{"formula": "RbNaSe", "sg": "P4/nmm", "xc": "DD-r2SCANH", "calculated band gap Eg [eV]": 2.97}
{"formula": "MgGeN2", "sg": "R3m", "case": "+3% (10-10) biaxial strain, out-of-plane dimension fixed", "expt.": "MgGeN2 (Pna21): band gap = 4.28 eV (film, optical transmittance)", "xc": "HSE06", "calculated band gap Eg [eV]": 1.10}
{"formula": "Bi4SnSe7", "sg": "P-3m1", "xc": "revTPSS", "calculated band gap Eg [eV]": 0.40}
{"formula": "Ge5Si", "sg": "P3m1", "case": "+1.6% [0001] uniaxial strain, lateral dimensions fixed", "xc": "HSE06", "calculated band gap Eg [eV]": 0.89}
{"formula": "MgSrSSe", "sg": "R3m", "xc": "PBEsol", "calculated band gap Eg [eV]": 2.30}
{"formula": "BiLiS2", "sg": "R-3m", "xc": "PBEsol", "calculated band gap Eg [eV]": 1.29}
{"formula": "Ru2Ni2LaBaGe4", "sg": "C222", "xc": "r2SCAN", "calculated band gap Eg [eV]": 0.00}
{"formula": "ZnCdMg2O4", "sg": "P-4m2", "xc": "evGW0@r2SCAN", "calculated band gap Eg [eV]": 3.43}
{"formula": "SnCd4Te5", "sg": "I4/mmm", "case": "constrained to the Ca4SnTe5 lattice", "xc": "optB86b-vdW", "calculated band gap Eg [eV]": 0.00}
{"formula": "Hg4ZnMgSe4Te2", "sg": "Cm", "case": "P = 8 GPa", "xc": "HISS", "calculated band gap Eg [eV]": 1.47}
{"formula": "ScBN2", "sg": "R3m", "xc": "PBEsol0", "calculated band gap Eg [eV]": 3.57}
{"formula": "Zn2CaAs2", "sg": "P-3m1", "xc": "TASK", "calculated band gap Eg [eV]": 1.40}
{"formula": "AlNi2Si", "sg": "Fm-3m", "xc": "r2SCAN", "calculated band gap Eg [eV]": 0.00}
{"formula": "SrZnC2O6", "sg": "R-3", "case": "+1.5% biaxial strain in the (10-10) plane", "xc": "WC", "calculated band gap Eg [eV]": 3.91}
{"formula": "MnFe7", "sg": "Im-3m", "xc": "HSE06", "calculated band gap Eg [eV]": 0.00}
{"formula": "Ga2Te5", "sg": "I4/m", "case": "uniaxial strain ∥ [001]: +1.2%", "expt.": "Ga2Te5 (I4/m): smallest direct gap = 1.36 eV (film, optical absorption corrected for scattering)", "xc": "AM05", "calculated band gap Eg [eV]": 0.87}